Simulation summary

crystal & symmetry & case & expt. & theory & remark & result \\
\hline
titanium-doped HfO$_2$ in the polar Pca2_1 phase, Ti on 12.5% of cation sites & - & (001) film, 0% biaxial strain, one Hf$_{28}$Ti$_4$O$_{64}$ SQS & - & r²SCAN & not checked against measurements & a 5.239 angstrom; b-axis length 4.990 angstrom; c-axis lattice constant 5.035 angstrom \\
layered hexagonal (held flat) Al0.75Sc0.25N with La on 8.33% of the cation sites & - & clamped to the wurtzite phase's (0001) plane at -2% biaxial strain, one quasi-random Al32Sc12La4N48 cell & - & LDA & not checked against measurements & a 3.206 angstrom; c-axis lattice constant 4.645 angstrom \\
anatase TiO$_2$ supercell of 16 formula units with 1 Ti replaced by Be and 1 O vacancy & - & stress-free P1 structure, lowest-energy arrangement identified, parent anatase axes, a ≤ b & - & r2SCAN+rVV10 & not checked against measurements & lattice constant a 3.770 angstrom; cell length b 3.777 angstrom; c lattice parameter 9.578 angstrom; V/f.u. 34.10 Å^3; greatest deviation of any interaxial angle from 90° 0.5 ° \\
wurtzite AlN co-doped with Ti on 8.33% of cation sites and C on 8.33% of anion sites & - & zero pressure, one Al$_{44}$Ti$_4$C$_4$N$_{44}$ SQS & - & LDA & not checked against measurements & a 3.122 angstrom; c-axis lattice constant 4.939 angstrom \\
wurtzite AlN alloyed with In at 8.33% of the cation sites & - & (0001) film, 0% biaxial strain, one Al$_{44}$In$_4$N$_{48}$ SQS & - & LDA & not checked against measurements & a 3.121 angstrom; c-axis lattice constant 5.008 angstrom \\
ZrO$_2$ (polar orthorhombic, Pca2_1) co-doped with Gd on 6.25% and Ge on 3.12% of cation sites, with charge-compensating vacancies on 1.56% of the O sublattice & - & zero pressure, one Zr$_{29}$Gd$_2$GeO$_{63}$ SQS & - & HSE & not checked against measurements & a 5.275 angstrom; b-axis length 5.082 angstrom; c-axis lattice constant 5.111 angstrom \\
Zn$_{0.67}$Mg$_{0.33}$O (wurtzite), Ce content 2.08% of cation sites, compensating cation vacancies 2.08% of cation sites & - & zero pressure, one Zn$_{30}$Mg$_{16}$CeO$_{48}$ SQS & - & GGA-PBEsol & not checked against measurements & a 3.243 angstrom; c-axis lattice constant 5.204 angstrom \\
polar o-ZrO$_2$ with 3.12% of the cations replaced by Ca and 1.56% of the O sites left vacant as compensation & - & (111) film, +3% biaxial strain, one Zr$_{31}$CaO$_{63}$ SQS & - & r²SCAN & not checked against measurements & a 5.352 angstrom; b-axis length 5.141 angstrom; c-axis lattice constant 5.156 angstrom \\
polar o-HfO$_2$ with 9.38% of the cations replaced by Ba and 4.69% of the O sites left vacant as compensation & - & zero pressure, one Hf$_{29}$Ba$_3$O$_{61}$ SQS & - & LDA & not checked against measurements; a more distorted form of the stress-free polar phase is lower & a 5.226 angstrom; b-axis length 5.008 angstrom; c-axis lattice constant 5.084 angstrom \\
polar orthorhombic (Pca21) HfO2 with La on 12.5% of the cation sites and compensating vacancies on 3.12% of the O sites & - & (111) film at 0% biaxial strain, one quasi-random Hf28La4O62 cell & - & r²SCAN & not checked against measurements & a 5.278 angstrom; b-axis length 5.107 angstrom; c-axis lattice constant 5.167 angstrom \\
Hf-doped zinc-blende AlN (12.5% of cation sites) with 4.17% compensating cation vacancies & - & zero pressure, one Al$_{40}$Hf$_6$N$_{48}$ SQS & - & GGA-PBEsol & not checked against measurements & a 4.434 angstrom \\
wurtzite GaN alloyed with Zn and Hf at 25% and 25% of the cation sites, respectively & - & zero pressure, one Ga$_{24}$Zn$_{12}$Hf$_{12}$N$_{48}$ SQS & - & r²SCAN & not checked against measurements & a 3.311 angstrom; c-axis lattice constant 5.229 angstrom \\
LaCo2B2 & I4/mmm & - & a = 3.617 Å (298 K) & r²SCAN & - & lattice constant a 3.581 angstrom; c lattice constant 10.285 angstrom \\
D019 WIr$_3$ & - & - & a = 5.496, c = 4.39 Å (diffraction) & r²SCAN & - & lattice constant a 5.509 angstrom; c lattice constant 4.398 angstrom \\
NaCl-type SnAs & - & - & a = 5.725 Å (rock salt) & RPBE & - & lattice constant a 5.8544 angstrom \\
Dy-substituted GaN in the rocksalt structure (Dy cation-site fraction 33.3%) & - & zero pressure, one Ga$_{32}$Dy$_{16}$N$_{48}$ SQS & - & LDA & not checked against measurements & a 4.514 angstrom \\
superlattice built from repeated rutile TiO$_2$/SnO$_2$ (100) bilayers & - & 1 and 1 cation planes in turn, stress-free, space group Cmm2, the ideal rutile cell's axes & - & GGA-PBEsol & not checked against measurements & lattice constant a 4.696 angstrom; cell length b 4.696 angstrom; c lattice parameter 3.077 angstrom; V/f.u. 33.93 Å^3; greatest deviation of any interaxial angle from 90° 0.5 ° \\
BaAu$_2$ & No. 191 & - & a = 4.804, c = 4.119 Å (diffraction) & r²SCAN & - & lattice constant a 4.841 angstrom; c lattice constant 4.194 angstrom \\
bulk rock-salt NbN & - & stress-free & - & r2SCAN+rVV10 & not checked against measurements & lattice constant a 4.403 Å \\
wurtzite AlN alloyed with Zn and Zr at 16.7% and 16.7% of the cation sites, respectively & - & (0001) film, 0% biaxial strain, one Al$_{32}$Zn$_8$Zr$_8$N$_{48}$ SQS & - & LDA & not checked against measurements & a 3.200 angstrom; c-axis lattice constant 5.010 angstrom \\
a (001) superlattice of rutile TiO2 and SnO2 & - & 7 and 1 cation planes in turn, stress-free, space group Pmna, the ideal rutile cell's axes a ≤ b & - & r2SCAN+rVV10 & not checked against measurements & lattice constant a 4.608 angstrom; cell length b 4.608 angstrom; c lattice parameter 2.984 angstrom; V/f.u. 31.69 Å^3; greatest deviation of any interaxial angle from 90° 0.2 ° \\
polar o-Hf$_{0.5}$Zr$_{0.5}$O$_2$ with 6.25% of the cations replaced by Lu and 1.56% of the O sites left vacant as compensation & - & (111) film, 0% biaxial strain, one Hf$_{15}$Zr$_{15}$Lu$_2$O$_{63}$ SQS & - & LDA & not checked against measurements & a 5.196 angstrom; b-axis length 5.008 angstrom; c-axis lattice constant 5.044 angstrom \\
rutile TiO$_2$ with 3 Ti replaced by Si in a supercell of 8 formula units & - & one quasi-random cell, stress-free, space group P-1, the ideal rutile cell's axes a ≤ b & - & GGA-PBEsol & not checked against measurements; functionals give different space groups & lattice constant a 4.490 angstrom; cell length b 4.496 angstrom; c lattice parameter 2.841 angstrom; V/f.u. 28.67 Å^3; greatest deviation of any interaxial angle from 90° 1.3 ° \\
wurtzite Zn$_{0.67}$Mg$_{0.33}$O alloyed with Sr at 8.33% of the cation sites & - & zero pressure, one Zn$_{28}$Mg$_{16}$Sr$_4$O$_{48}$ SQS & - & LDA & not checked against measurements & a 3.267 angstrom; c-axis lattice constant 5.150 angstrom \\
perovskite (BaTiO$_3$)_8 cell with Ga occupying 1 and Nb occupying 1 of the Ti positions & - & minimum-energy configuration among those sampled, fully optimized, Cm symmetry, a ≤ b ≤ c in pseudocubic notation & - & LDA & not checked against measurements & lattice constant a 3.954 angstrom; cell length b 3.954 angstrom; c lattice parameter 3.963 angstrom; V/f.u. 61.97 Å^3; average inter-octahedral bond angle at the shared anions 176.0 ° \\
HfCd & No. 129 & - & - & GGA-PBEsol & - & lattice constant a 3.044 angstrom; c lattice constant 8.908 angstrom \\
layer-doped Pca21 ZrO$_2$ (Sr cation fraction 6.25%, adjacent cation planes parallel to the ab plane filled in succession, charge compensated by vacancies on 3.12% of the O sublattice) & - & unstrained Zr$_{30}$Sr$_2$O$_{62}$ supercell & - & LDA & not checked against measurements & a 5.213 angstrom; b-axis length 5.042 angstrom; c-axis lattice constant 5.081 angstrom \\
Ruddlesden-Popper phase Sr$_4$Ti$_3$O$_{10}$ with 1 Zr substituted for Ti in a cell of 2 formula units & - & C2/m, fully optimized at zero pressure, axes referred to the Ruddlesden-Popper aristotype, a ≤ b & - & r2SCAN+rVV10 & not checked against measurements & lattice constant a 3.914 angstrom; cell length b 3.914 angstrom; c lattice parameter 28.414 angstrom; V/f.u. 217.64 Å^3; average inter-octahedral bond angle at the shared anions 172.9 ° \\
ZrO$_2$ (polar orthorhombic, Pca2_1) co-doped with Y on 12.5% and Ge on 6.25% of cation sites, with charge-compensating vacancies on 3.12% of the O sublattice & - & zero pressure, one Zr$_{26}$Y$_4$Ge$_2$O$_{62}$ SQS & - & LDA & not checked against measurements; the polar phase is strongly distorted & a 5.189 angstrom; b-axis length 5.057 angstrom; c-axis lattice constant 5.074 angstrom \\
(Al, F) co-doped rutile TiO$_2$ with 1 Al replacing Ti and 1 F replacing O in 8 formula units & - & lowest-energy configuration found, (101) film coherently strained to MoO$_2$, space group P1, ideal rutile axes & - & LDA & not checked against measurements; for one orientation of the dopants & lattice constant a 4.592 angstrom; cell length b 4.814 angstrom; c lattice parameter 2.878 angstrom; V/f.u. 31.76 Å^3; greatest deviation of any interaxial angle from 90° 3.0 ° \\
layered hexagonal (held flat) GaN with La on 25% of the cation sites & - & stress-free, one quasi-random Ga36La12N48 cell & - & LDA & not checked against measurements & a 3.503 angstrom; c-axis lattice constant 4.961 angstrom \\
polar orthorhombic (Pca21) Hf0.5Zr0.5O2 with In on 12.5% of the cation sites and compensating vacancies on 3.12% of the O sites & - & stress-free, one quasi-random Hf14Zr14In4O62 cell & - & r2SCAN+rVV10 & not checked against measurements & a 5.239 angstrom; b-axis length 5.057 angstrom; c-axis lattice constant 5.101 angstrom \\